First-principles data

## CuPN2 (I-42d, tetragonal), element: Cu
r2SCAN, harmonic results
frequency of the lowest-lying optic mode at the Brillouin-zone centre (r²SCAN, imaginary taken as negative): 116 cm-1
r2SCAN maximum zone-center phonon frequency without the nonanalytic correction: 1016 cm-1
ω_min at cell-doubling q-points (r2SCAN, negative if imaginary): 97 cm-1
r2SCAN most negative phonon frequency (0 if no imaginary modes): 0 cm-1
ω_max (r2SCAN): 1113 cm-1
⟨ωph⟩ (r2SCAN): 494 cm-1

## FeH (Fm-3m, cubic)
DFT (r2SCAN) results
mean atomic volume: 7 Å³/atom

## NiB(110) slab (Cmcm, orthorhombic), no spin
DFT (r2SCAN) results
electron work function: 4.8 eV

## YNb2O5N (P1, triclinic)
hybrid DFT (HSE06) results
computed Eg^dir: 3.64 eV

## Nb3P2 (Pnma, orthorhombic)
DFT (r2SCAN) results
magnetic moment: 0.0 Bohr magnetons per atom

## FeCoPd6(112) slab (P4/mmm, tetragonal)
DFT (r2SCAN) results
electron work function: 4.9 eV

## HoTa7O19 (P-6c2, hexagonal)
an optimally tuned hybrid results
remark: 4f levels left out
computed bandgap: 5.3 eV

## Cs2CuTaSe4 (Fddd)
r2SCAN+rVV10 results
ρ_calc: 5.19 g/cm³
signed distance to the hull of all other phases (positive above): -15 meV atom⁻¹
cohesive energy (E_coh): 4.25 eV per atom

## Mg2RhH4 (Immm)
DFT (r2SCAN) results
formation energy: -0.4 eV per atom

## Cd2ZnSe3 (Imm2, orthorhombic)
hybrid DFT (HSE06) results
computed bandgap: 1.7 eV
measured: Cd2ZnSe3 (alloy, P63mc): band gap 1.99 eV (295 K, photoluminescence)

## Hg2Cd2ZnSe5 (C2, monoclinic)
G0W0 from r2SCAN results
minimum direct G0W0 band gap (r2SCAN starting point): 0.95 eV
G₀W₀/r²SCAN gap difference Eg(direct) − Eg(fundamental): 0.00 eV

## Na6MgCl8 (Fm-3m)
diffusion Monte Carlo on cohesion (with LDA's fixed nodes, against r2SCAN) results
change in cohesive energy on going from DFT to diffusion QMC: 0.07 eV per atom

## CsTa(PO4)2 (P-3, trigonal)
r2SCAN+rVV10 results
magnetic moment: 0.0 Bohr magnetons per atom

## Ba4Ti3O10 (I4/mmm, tetragonal)
hybrid DFT (HSE06) results
computed Eg^dir: 3.36 eV

## BeCdSi2P4 (I-4, tetragonal)
DFT (r2SCAN) results
magnetic moment: 0.0 Bohr magnetons per atom

## PtTe (R-3m, rhombohedral)
G0W0 from HSE06 with spin-orbit coupling results
G0W0 class margin: 0.07 eV

## Fe8Co (I4/mmm, tetragonal)
DFT (r2SCAN) results
largest site-resolved magnetic moment: 2.86 μB
spontaneous magnetization: 2.57 T
absolute value of the spin polarization at EF: 65 %
min(E_non-FM) − EFM: 214 meV per magnetic atom

## MgAl2GeN4 (Pmn2_1, orthorhombic)
DFT (r2SCAN) results
mean atomic volume: 11 Å³/atom

## LaOsSi2 (P2_1/m, monoclinic)
DFT (r2SCAN) results
direction-averaged CLTE at room temperature (full QHA with r2SCAN): 7.8 ppm/K
percentage of the positive CTE contribution offset by negative-Grüneisen modes at room temperature (r2SCAN): 0.00 %

## La3SbO3 (C2/m, monoclinic)
hybrid DFT (HSE06) results
magnetic moment: 0.0 Bohr magnetons per atom

## RbScHBP2O9 (P-1, triclinic)
hybrid DFT (HSE06) results
computed Eg^dir: 7.08 eV

## MgCN2 (R-3m)
QSGW with the vertex results
fundamental gap from vertex-corrected quasiparticle self-consistent GW: 7.08 eV
lowest direct QP bandgap (QSGW incl. vertex correction): 7.63 eV

## Ca2LaTaO6 (Pc, monoclinic)
DFT (r2SCAN) results
ρ_calc: 6.04 g/cm³
signed distance to the hull of all other phases (positive above): -9 meV atom⁻¹
cohesive energy (E_coh): 6.76 eV per atom

## Ra4Ta4O11(101) slab (P4/mmm, tetragonal)
DFT (r2SCAN) results
remark: perhaps lowered by a distortion
E_surf: 1.1 J/m^2